Simulation summary

Hf9TaNb2O3 (hafnium tantalum niobium oxide) (space group P-3m1); GGA-PBEsol; cell volume per atom 17.1 A^3/atom
intermetallic MnNiZnCd5 (space group Amm2); PET-OMat-S (machine-learned potential); cell volume per atom 17.6 A^3/atom
InSb3Se2Te4 (space group Pm); rev-vdW-DF2; cell volume per atom 30.5 A^3/atom
intermetallic Ti2Al (space group P-62m); MEAM (force field); cell volume per atom 16.8 A^3/atom
intermetallic PdAu (space group Pmma); r²SCAN; cell volume per atom 16.2 A^3/atom
CsHS2O7 (space group P-1); GGA-PBEsol; cell volume per atom 16.4 A^3/atom
Ga6In2As7Sb (space group Cm); HSE06; cell volume per atom 24.9 A^3/atom
KRb3Ge2I8 (space group Amm2); GGA-PBEsol (remark: doubtful: it relaxed to a cell whose proportions differ from the given one's by over 8%); cell volume per atom 43.2 A^3/atom
ZrSnS2Se2 (space group C2/m); r²SCAN+D3(BJ); cell volume per atom 24.8 A^3/atom
CdBeZnHgTe4 (space group I-4); SevenNet-l3i5 (machine-learned potential); cell volume per atom 31.0 A^3/atom
V3Se2 (vanadium selenide) (space group I4/mmm); rev-vdW-DF2 (remark: doubtful: it relaxed to a cell whose proportions differ from the given one's by over 8%); cell volume per atom 16.4 A^3/atom
LaY4GaSe4 (space group Cm); GGA-PBEsol; cell volume per atom 24.4 A^3/atom
intermetallic RuNi4Ga5 (space group P4/mmm); r²SCAN; cell volume per atom 12.3 A^3/atom
intermetallic FeCo2Ni2 (space group R-3m); EAM (force field); cell volume per atom 11.1 A^3/atom
Y3CuAl3Ge2 (yttrium copper aluminum germanide) (space group P-62m); PET-OMAD-S (machine-learned potential); cell volume per atom 19.1 A^3/atom
rock-salt VN (space group Fm-3m); GGA-PBEsol; cell volume per atom 8.5 A^3/atom [experiment: volume = 8.79 Å³/atom (diffraction)]
ZrTi3Pd12 (space group P-3m1); r²SCAN+SOC; cell volume per atom 15.1 A^3/atom
BaPbSr2Hf2S8 (space group Amm2); GGA-PBEsol; cell volume per atom 25.5 A^3/atom
NaLiTa2S4 (space group P-3m1); SevenNet-0 (machine-learned potential); cell volume per atom 17.0 A^3/atom
Sr3In2Sn2 (space group Immm); GGA-PBEsol; cell volume per atom 33.0 A^3/atom
intermetallic RuCu2Al6 (space group P-3m1); r²SCAN; cell volume per atom 16.1 A^3/atom
intermetallic YRhIn (space group P-62m); r²SCAN; cell volume per atom 21.2 A^3/atom
bismuth (Bi) (space group P6_3/mmc); GGA-PBEsol; cell volume per atom 43.2 A^3/atom [experiment: Bi (R-3m): volume = 35.38 Å³/atom (diffraction)]
Be2SnSiSb4 (space group I-4); PET-MAD-S 1.6 (machine-learned potential); cell volume per atom 26.2 A^3/atom
CaNbBi2O8 (calcium niobium bismuth oxide) (space group Cmmm); GGA-PBEsol; cell volume per atom 13.8 A^3/atom
intermetallic CoNiAl5 (space group Cm); MACE-MPA-0 (machine-learned potential); cell volume per atom 14.0 A^3/atom
Cs2NaLaBr4Cl2 (space group I4/mmm); r²SCAN; cell volume per atom 36.9 A^3/atom
Cs2CuAuI6 (cesium copper gold iodide) (space group I4/mmm); r²SCAN; cell volume per atom 41.4 A^3/atom
TiSi2-type RuAl2; MACE-MPA-0 (machine-learned potential); cell volume per atom 13.8 A^3/atom
intermetallic Ta7VCr2Rh2 (space group Cm); r²SCAN; cell volume per atom 15.9 A^3/atom
InAl2As3 (indium aluminum arsenide) (space group Pmn2_1); r²SCAN+rVV10; cell volume per atom 24.4 A^3/atom
Mn2FeAs (manganese iron arsenide) (space group F-43m); PET-OMat-S (machine-learned potential); cell volume per atom 11.7 A^3/atom